Compound, Space group, Theory, Cell volume per atom [Å3/atom], experimental value
La₈Pd₂Ru, C2/m, r2SCAN meta-GGA, 32.6, -
CeCl₈Li₂Sr, P2/m, r2SCAN+rVV10, 26.5, -
C₂₀H₁₀Cl₂N₂O₂, P1̄, r2SCAN+rVV10, 9.9, "volume = 10.18 Å³/atom (93 K, diffraction)"
Al₃Pu, R3̄m, r2SCAN meta-GGA, 19.2, -
IrMgPt₂, Cmmm, r2SCAN meta-GGA, 14.9, -
Cu₈K₄Te₁₁, C2/m, r2SCAN+rVV10, 26.6, -
TiMnAl6, P4/mmm, r2SCAN meta-GGA, 14.9, -
Bi₃MnSe₆, P2₁/m, r2SCAN+rVV10, 27.3, -